First-principles data

## BaIn2SnBr6 in R3
HSE06 results
theoretical bandgap: 2.98 eV

## WO2Cl2 in Pmc21
HSE06 results
theoretical bandgap: 3.22 eV
observed: WO2Cl2 (Cc): band gap 2.8 eV (UV-vis diffuse reflectance)

## BaAl2As2 in P21/c
HSE06 results
theoretical bandgap: 1.52 eV

## Cu3In in Pmmn
r2SCAN results
theoretical bandgap: 0.00 eV

## KCd2P3O10 in P21/m
r2SCAN results
theoretical bandgap: 4.27 eV

## Cs3Sm2DySe6 in C2/m
r2SCAN+rVV10 results
remark: 4f levels left out
theoretical bandgap: 2.07 eV

## Hg3O2(SO4) in P31
HSE06 results
theoretical bandgap: 2.11 eV

## Ru2Si in Fd-3m
r2SCAN results
theoretical bandgap: 0.00 eV

## C22H10Cl4N2 in P-1
HSE06 results
theoretical bandgap: 2.01 eV

## Zn4P6ON12 in I-43m
HSE06 results
theoretical bandgap: 4.64 eV

## CaCo(SeO4)2 in R-3
HSE06 results
theoretical bandgap: 4.19 eV

## C8H7NO3S in P21/m
HSE06 results
theoretical bandgap: 4.58 eV